Computed values

Task: estimate the BEEF-vdW result for MnRu3Ge4 [R3].
Answer: net spin moment 0.3 μ_B/atom

Task: estimate the LDA result for CoFe6Ge [P4/mmm] (remark: doubtful: it includes the strain energy of another functional's geometry).
Answer: heat of formation 0.0 eV per atom

Q: What does HSE06+D3 give for GaSSeTl [P3m1] (+1.5% uniaxial deformation along [1-100])?
A: The theoretical smallest valence-to-conduction band gap at the same k-point is 0.855 eV, the E(ε) − E(0) is 1.152 meV per atom and the longitudinal stress in uniaxial tension (+) or compression (−) is 1.006 GPa.

Task: estimate the r2SCANh result for 87R-SiC [R3m].
Answer: average volume per atom 10 A^3/atom
In the lab, it shows a volume of 10.36 Å³/atom (diffraction).

Task: estimate the LDA result for inverse Heusler CoFe2Si ((001) in-plane biaxial strain of +1%).
Answer: average volume per atom 10 A^3/atom

Task: estimate the r2SCAN+D3(BJ) result for C8H6BrN3O2 [P-1] (at a pressure of 2 GPa).
Answer: a 4.461 Å, unit cell dimension b 9.319 Å, c-axis lattice parameter 9.343 Å, crystal density 2.212 g/cm^3, average nearest-neighbor distance 1.215 Å and shortest N–X distance (X in the first shell) 1.046 Å

Q: What does HSE06 give for Cd2Hg2S3Te [Pmmm] (remark: doubtful: it includes the strain energy of another functional's geometry)?
A: The heat of formation is -0.2 eV per atom.

Task: estimate the PBEsol result for Hf3Mo4N7 [C2/m] (remark: without LO-TO splitting).
Answer: highest optical phonon frequency at Γ 655 cm⁻¹

Q: What does PBEsol give for AgCu3Si4Zr2 [C222]?
A: The average volume per atom is 15 A^3/atom.

Task: estimate the r²SCAN result for AgMo2O8Y [P-3m1] (remark: doubtful: two programs disagree under PBEsol).
Answer: average electron effective mass 2.21 mₑ

Task: estimate the rSCAN result for ilmenite NiO3Ti [R-3].
Answer: largest local magnetic moment (spin contribution) 1.614 Bohr magnetons
Measurements on NiO3Ti (R-3) find an ordered moment of 2.3 μB (for Ni, neutron diffraction).

Task: estimate the rev-vdW-DF2 result for AuBr3 [P21/c].
Answer: mean first-shell distance at the Br site 2.480 Å

Task: estimate the r²SCAN result for Hf3N4Nb [Pmmm].
Answer: a 3.175 Å, unit cell dimension b 4.490 Å, c-axis lattice parameter 6.353 Å, crystal density 12.55 g/cm^3 and average nearest-neighbor distance 2.216 Å

Task: estimate the r²SCAN result for BiLaMg2O6 [R3] (remark: doubtful).
Answer: hole effective mass (harmonic mean over directions) 2.433 mₑ

Q: What does HSE06 give for AuCa2ClO2 [R-3m]?
A: The average electron effective mass is 0.53 mₑ.

Task: estimate the SCAN result for H2LiNaS2 [Pm].
Answer: average electron effective mass 0.51 mₑ

Q: What does PBEsol give for LiMnPd2 [Fm-3m]?
A: The elastic stiffness c12 is 104.1 GPa, the elastic stiffness c44 is 73.27 GPa, the largest local magnetic moment (spin contribution) is 3.808 Bohr magnetons, the Poisson's ratio (Voigt–Reuss–Hill average) is 0.322, the longitudinal wave speed cL in a polycrystal is 4.742 km/s and the aggregate shear-wave velocity VS is 2.432 km/s.

Q: What does optB88-vdW give for NiPtSi [P4/nmm]?
A: The theoretical VBM–CBM gap is 0.0 eV.
In experiments on NiPtSi (P-62m), the band gap is 0 eV (metallic, no gap).

Q: What does r²SCAN give for BaCrF6 [Fm-3m] (on the lattice of SrCrF6) (remark: doubtful: the run may have ended in a false, metastable or unconverged electronic or spin state)?
A: The density of states within about 0.2 eV of the Fermi energy is 0.973 states/eV per atom and the electron spin polarization in an energy window around EF is 100 %.

Task: estimate the N12-SX result for Pt2S2Se4Zr [P-3m1].
Answer: theoretical VBM–CBM gap 0.3 eV

Task: estimate the GAM result for AlScTe4Zn [I-4].
Answer: hole effective mass (harmonic mean over directions) 2.242 mₑ

Q: What does PET-OMat-S (machine-learned potential) give for Au8In [I4/mmm]?
A: The G_Hill is 11.58 GPa, the Hill Young's modulus EH is 33.68 GPa, the elastic stiffness c11 is 146.3 GPa, the elastic stiffness c12 is 107.7 GPa, the elastic stiffness c13 is 118.6 GPa and the elastic stiffness c33 is 131.2 GPa.

Q: What does PBEsol give for AgAlSe4Zn2 [Pm]?
A: The crystal density is 5.152 g/cm^3, the average nearest-neighbor distance is 2.416 Å, the a is 6.684 Å, the unit cell dimension b is 3.977 Å, the c-axis lattice parameter is 7.052 Å and the interaxial angle β in the conventional cell is 90.18 °.

Task: estimate the PET-OMat-S (machine-learned potential) result for Cd3Cl3Sb [Pm-3m] (constrained to the Cd3SbBr3 lattice).
Answer: bulk modulus 27 GPa

Task: estimate the PBEsol result for Ag2InSbTe4 [C2] (remark: doubtful: it relaxed to a cell whose proportions differ from the given one's by over 8%).
Answer: heat of formation 0.0 eV per atom

Task: estimate the MS-PBEl result for InAlTe3 [Pm-3m] (remark: doubtful).
Answer: density of states within about 0.2 eV of the Fermi energy 0.540 states/eV per atom

Q: What does PBEsol give for TaNb2W4Ti [R-3m]?
A: The average volume per atom is 16 A^3/atom.

Q: What does PBEsol give for CoHfMnPt [Pmmm] (constrained to the VMnCoPt lattice)?
A: The average nearest-neighbor distance is 2.562 Å and the mean distance between the hafnium site and the 12 closest atoms is 2.579 Å.

Q: What does r²SCAN give for As2Ga3In3N3P [P1]?
A: The density of states within about 0.4 eV of the Fermi energy is 0.140 states/eV per atom.

Task: estimate the r²SCAN result for Ag3Hf [Pm-3m].
Answer: average volume per atom 19 A^3/atom

Task: estimate the PET-OMat-S (machine-learned potential) result for AgAlS2 [P3m1] (+0.5% uniaxial strain along [11-20]) (remark: doubtful: this method may have relaxed the cell to another structure than the given one).
Answer: average volume per atom 19 A^3/atom
Experimentally, unstrained AgAlS2 (P3m1) has a volume of 18.14 Å³/atom (diffraction).

Task: estimate the r²SCAN result for Nb2NiTa8 [C2/m].
Answer: density of states within about 0.4 eV of the Fermi energy 1.031 states/eV per atom